With DFT-PBEsol, we obtain for neutral V$_\text{Al}$ in B3 aluminum antimonide (antimony-rich, 54 atoms/cell) a formation energy of 2.21 eV.
In experiments on SnS (Pnma), the formation enthalpy is -100 kJ/mol (298 K). With revPBE, we obtain for orthorhombic tin monosulfide [Pnma] (remark: doubtful: it includes the strain energy of another functional's geometry) a formation energy of -0.39 eV per atom.
Calculations on S$_\text{Se}$ (site 1 of 3) in nevskite (bismuth monoselenide) [P$\bar{3}$m1] (1-in-18 replacement) with PBE0 yield a theoretical widest gap near the Fermi level of 0.809 eV and a theoretical gap between filled and empty levels of 0.809 eV.
With DFT (LDA), we obtain for K$_\text{Ag}$ in LiAgCl$_2$ (lithium silver chloride) [I4$_1$/amd] (1-in-8 replacement) a substitution energy of -2.73 eV.
Experiment gives bulk HgS (P3221) a band gap of 2.0 eV. Calculations on a mercury sulfide(10$\bar{1}$0) slab [P6$_3$mc] (slab thickness = 7.4 Å) with DFT (LDA) yield a theoretical band gap of 0.65 eV.
Calculations on a Si$_3$C$_2$Ge(100) slab [Imm2] (slab thickness = 8.0 Å) with DFT-PBE yield an electron affinity of 4.86 eV.
With DFT-r2SCAN, we obtain for Zn$_\text{Al}$ (next to 8 Al and 4 Nb) in TiNbAl$_6$ intermetallic [P4/mmm] (1-in-24 replacement) a density of states within about 0.4 eV of the Fermi level of 0.334 states/eV per atom.
Calculations on a two-dimensional (2D) nanosheet of ZnGeBr$_6$ [R3] (1 ML) with DFT (LDA) yield a theoretical band gap of 1.35 eV.
With DFT-PBEsol, we obtain for Al substituting for Si (next to 4 Si) in SnSi3 [R3m] (1 in 21) (remark: doubtful: it includes the strain energy of another functional's geometry) a substitution energy of 0.24 eV.
Calculations on the (100) surface of PtPdSi [I-4m2] (8.1 Å film) with DFT-PBEsol yield a work function of 5.07 eV.
In experiments on bulk LuPO4 (I41/amd), the optical gap is 8.6 eV (host exciton creation energy). Calculations on the (110) surface of zircon-type LuPO4 [I41/amd] (4.8 Å film) with DFT-PBE yield a theoretical smallest direct gap of 4.294 eV.
With DFT-PBEsol, we obtain for the (110) surface of WMo [Cmme] (6.4 Å film) a work function of 4.35 eV.
Calculations on the (0001) facet of InCu$_3$O$_2$ (indium copper oxide) [R$\bar{3}$m] (slab thickness = 13.0 Å) with DFT-PBEsol yield an ionization energy of 4.32 eV.
Experimentally, CeO2 (Fm-3m) has a band gap of 3.2 eV (fluorite, single crystal, UV-visible absorption). Calculations on ceria (CeO$_2$) [Fm$\bar{3}$m] with DFT-HSE06 yield a theoretical widest gap near the Fermi level of 3.602 eV and a theoretical gap between filled and empty levels of 3.602 eV.
Calculations on γ-TiCu with DFT-PBE yield a density of states at the Fermi level of 0.617 states/eV per atom and a mean Fermi velocity of 3.895 10⁵ m/s.
Calculations on neutral V$_\text{C}$ in Ta$_3$CN$_2$ [P$\bar{6}$m2] (24-atom host supercell) with DFT-PBE yield a mean outward shift of the defect site's first shell of neighbours of 0.032 Å and a largest shift of a host atom of 0.033 Å.